Simulation summary

trigonal PdCu$_{2}$ (space group P$\bar{3}$m1) was studied in DFT (LDA), where its formation energy per atom equals -0.04 eV atom⁻¹.
tetragonal SrZrRh$_{2}$ (space group P4/mmm) was studied in DFT-PBEsol (remark: without LO-TO splitting), where its highest optical phonon frequency at Γ equals 208 cm-1.
Within MACE-MPA-0 (machine-learned potential), tetragonal Zr$_{4}$SiGe (space group I422) is found to have a V/N of 19.8 Å3/atom.
Within vdW-DF3-opt1, D019 Ti$_{3}$Sn (space group P6$_{3}$/mmc) is found to have a DOS near E$_{F}$ (about ±0.2 eV) of 1.089 states/eV per atom.
Within DFT (LDA), AlB2-type MgB$_{2}$ (space group P6/mmm) is found to have a ρ$_{0λ}$ along c of 10.25 10⁻¹⁶ Ω m².
orthorhombic GaAl$_{2}$As$_{2}$Sb (space group Imm2) (biaxially strained by +3.6% in the (010) plane) was studied in r2SCAN+D4, where its V/N equals 25.9 Å3/atom.
cubic Ti$_{7}$Ir (space group Pm$\bar{3}$) was studied in DFT-PBEsol, where its frequency of the lowest Γ-point optical mode (negative values denote imaginary frequencies) equals 86.85 cm-1.
monoclinic ScAlN$_{2}$ (space group C2/m) (uniaxially strained by +1% along [100]) was studied in DFT-PBEsol, where its energy relative to the unstrained structure equals 1.336 meV/atom and its tension-positive uniaxial stress equals 4.551 GPa.
Within LAK, trigonal ZrAl$_{2}$Si$_{2}$ (space group P$\bar{3}$m1) is found to have a V/N of 18.3 Å3/atom.
Within DFT-PBEsol, monoclinic Cd$_{2}$Sn$_{2}$AsP$_{2}$Sb (space group C2) is found to have a polycrystalline shear wave velocity of 2.116 km/s and a θ$_{D}$^el of 232.5 K.
Within MACE-MPA-0 (machine-learned potential), cubic V$_{6}$AlSb (space group Pm$\bar{3}$) is found to have a formation energy per atom of -0.14 eV atom⁻¹.
As measured, unstrained InGaS3 (P61) has a band gap of 2.73 eV (imaging spectroscopic ellipsometry). orthorhombic InGaS$_{3}$ (space group Cmc2$_{1}$) (biaxially strained by -0.75% in the (010) plane) was studied in r2SCAN+rVV10, where its computed lowest direct bandgap equals 2.537 eV.